According to r2SCAN meta-GGA, cubic perovskite lanthanum ferrite (P = 2.5 GPa) (remark: doubtful) has an average volume per atom of 12 Å^3/atom. In the lab, LaFeO3 (Pnma) at ambient pressure shows a volume of 12.11 Å³/atom (diffraction).
At the GGA-PBEsol level, barium molybdenum sulfide (BaMoS3) (P6_3/mmc, #194) ((11-20) biaxial strain, ε = +0.8%) shows an average volume per atom of 22 Å^3/atom.
At the PET-OMat-S (machine-learned potential) level, layered lithium niobite shows an average volume per atom of 10 Å^3/atom. When it is measured, the volume is 9.66 Å³/atom (diffraction).
According to GGA-PBEsol, chalcopyrite CuGaSe2 (I-42d) (+3% uniaxial strain along [110]) has an average volume per atom of 22 Å^3/atom. Measurements on unstrained CuGaSe2 (I-42d) find a volume of 21.76 Å³/atom (293 K, diffraction).
According to GGA-PBEsol, aluminum magnesium zinc sulfide (Al4MgZnS8) (F-43m, #216) has an average volume per atom of 18 Å^3/atom.
At the GGA-PBEsol level, rhombohedral lanthanum aluminate shows an average volume per atom of 11 Å^3/atom. In the lab, LaAlO3 (R-3c) shows a volume of 11.05 Å³/atom (diffraction).
According to GGA-PBE, rock-salt yttrium antimonide has an average volume per atom of 30 Å^3/atom. Experimentally, YSb (Fm-3m) has a volume of 29.28 Å³/atom (diffraction).
At the GFN1-xTB (tight binding) level, Mo2S3Se (R3m, #160) ((0001) biaxial strain, ε = -3%) (remark: doubtful: it relaxed to a cell whose proportions differ from the given one's by over 8%) shows an average volume per atom of 17 Å^3/atom.
At the GGA-PBEsol level, epsilon-ZrH2 (I4/mmm) shows an average volume per atom of 9 Å^3/atom. Measurements on ZrH2 (I4/mmm) find a volume of 9.13 Å³/atom (diffraction).
According to rigid-ion Morse (force field), rutile SnO2 (P42/mnm) (+2% biaxial strain in the (001) plane) has an average volume per atom of 12 Å^3/atom. Measurements on unstrained SnO2 (P42/mnm) find a volume of 11.91 Å³/atom (diffraction).
According to GGA-PBEsol, barium niobium tin oxide (Ba2NbSnO6) (P4/mmm, #123) has an average volume per atom of 14 Å^3/atom.
At the PBE+D3(BJ) level, ZrTiBr3Cl3 (P31m) shows an average volume per atom of 27 Å^3/atom.